formula & space group & system & method & V/N [A^3/atom] & measured \\
\hline
PdNbGe & P4/nmm & - & DFT (PBEsol) & 16 & - \\
cristobalite-type BPO4 & I-4 & +1.5% biaxial strain in the (001) plane & DFT (PBEsol) & 11 & unstrained BPO4 (I-4): volume = 10.38 Å³/atom (diffraction) \\
Ba3HfPb2O9 & P4/mmm & - & DFT (PBE) & 16 & - \\
PbIn$_2$HgMg$_2$ & Pm & biaxial ε$_∥$ = -3%, (010) plane & DFT (PBEsol) & 23 & - \\
Ga4Al4N7Sb & Pm & - & DFT (PBEsol) & 13 & - \\
HgCdS$_2$ & P$\bar{4}$m2 & - & PET-MAD-S 1.6+D3(BJ) (machine-learned potential) & 25 & - \\
Al$_2$InSc$_3$N$_6$ & P4mm & - & PET-MAD-S 1.6 (machine-learned potential) & 11 & - \\
AuAg2Sn & P-6m2 & - & MACE-MPA-0 (machine-learned potential) & 20 & - \\